Calculated properties

According to PBE, ordered WGe₀.₂₅Si₁.₇₅ (space group Amm2, no. 38) has a length of lattice vector a of 3.242 angstrom, a lattice constant b of 6.497 angstrom and a c of 15.84 angstrom.

At the r2SCAN level, H on the N site (site 4 of 4) in Ti₃Mo₅N₈ (space group Pmm2, no. 25) (doped with 12.5% hydrogen) shows a length of lattice vector a of 2.861 angstrom, a lattice constant b of 11.17 angstrom, a c of 4.944 angstrom, a mean distance between the dopant and its 6 nearest neighbours of 2.206 angstrom and a ΔV/V (per-atom volumes) of -0.021 %.

At the r2SCAN level, P on the Te site in ordered CdSe₀.₅Te₀.₅ (space group R3m, no. 160) (doped with 25% phosphorus) shows a length of lattice vector a of 4.392 angstrom, a c of 21.98 angstrom, a mean distance between the dopant and its 4 nearest neighbours of 2.522 angstrom and a ΔV/V (per-atom volumes) of -4.424 %.

According to PBEsol, Sn on the Si site in alpha-cristobalite silica (substituted fraction x = 1/8) (remark: doubtful) has a length of lattice vector a of 5.106 angstrom and a c of 7.162 angstrom.

According to r2SCAN, R8 silicon has a length of lattice vector a of 9.426 angstrom and a c of 5.661 angstrom.

At the PBE level, C substituting for N in zinc-blende GaN (space group F-43m) (1 in 16) shows a length of lattice vector a of 4.560 angstrom, a mean distance between the dopant and its 4 nearest neighbours of 1.970 angstrom and a ΔV/V (per-atom volumes) of 0.695 %.

At the PBE level, ordered Mg₀.₂₅Cd₀.₇₅Te (space group P3m1, no. 156) shows a length of lattice vector a of 4.647 angstrom and a c of 15.20 angstrom.

At the LDA level, La on the Ba site in BaSrCuO₂Br (space group R3m, no. 160) (substituted fraction x = 1/4) shows a length of lattice vector a of 4.096 angstrom, a c of 27.51 angstrom, a mean distance between the dopant and its 3 nearest neighbours of 2.226 angstrom and a ΔV/V (per-atom volumes) of -1.962 %.

According to PBEsol, scandium tantalate (space group I4̄m2, no. 119) has a length of lattice vector a of 3.925 angstrom, a c of 10.22 angstrom, a crystallographic density Dx of 6.117 g/cm^3, a mean nearest-neighbor separation of 1.991 angstrom and an average distance from Ta to its 6 nearest neighbors of 1.984 angstrom.

At the PBE level, CsSb₂S₄ (space group P1̄, no. 2) shows a length of lattice vector a of 6.726 angstrom, a lattice constant b of 7.069 angstrom, a c of 9.806 angstrom, a crystallographic density Dx of 3.752 g/cm^3, a mean nearest-neighbor separation of 2.556 angstrom and an average distance from Cs to its 9 nearest neighbors of 3.712 angstrom. In the lab, it shows a = 6.367 Å (experimental cell quoted from ICSD, on the paper's own axes).

According to PBE+D3(BJ), Hf₃TaSSe₇ (space group Cm, no. 8) has a length of lattice vector a of 12.11 angstrom, a lattice constant b of 7.236 angstrom, a c of 6.273 angstrom, a crystallographic density Dx of 7.865 g/cm^3, a mean nearest-neighbor separation of 2.584 angstrom and an angle between the a and c axes of the conventional cell of 90.01 degrees.

According to PBEsol, double perovskite Cs₂AgInF₆ has a length of lattice vector a of 9.004 angstrom, a crystallographic density Dx of 5.482 g/cm^3, a mean nearest-neighbor separation of 2.338 angstrom and a minimum nearest-neighbour distance of 2.084 angstrom.

At the PBEsol level, Hf2CN (space group R-3m) shows a length of lattice vector a of 3.222 angstrom and a c of 15.79 angstrom.

At the LDA level, Si on the N site (next to 4 In and 2 Y) in YIn₃N₄ (space group Pm3̄m, no. 221) (substituted fraction x = 1/16) shows a length of lattice vector a of 4.746 angstrom, a mean distance between the dopant and its 6 nearest neighbours of 2.549 angstrom and a ΔV/V (per-atom volumes) of 4.804 %.

According to PBE, In substituting for Si in GeSi2O6 (space group C2) (1 in 8) has a length of lattice vector a of 8.931 angstrom, a lattice constant b of 5.107 angstrom, a c of 5.601 angstrom, a mean distance between the dopant and its 4 nearest neighbours of 2.035 angstrom and a ΔV/V (per-atom volumes) of 4.031 %.

At the PBEsol level, tantalum digermanide (space group P6₂22, no. 180) shows a length of lattice vector a of 4.944 angstrom, a c of 6.739 angstrom, a crystallographic density Dx of 11.39 g/cm^3, a mean nearest-neighbor separation of 2.655 angstrom and a minimum nearest-neighbour distance of 2.649 angstrom. Experiment gives it a = 4.95, c = 6.74 Å (hexagonal) and a density of 11.392 g/cm³ (CrSi2 type, X-ray density).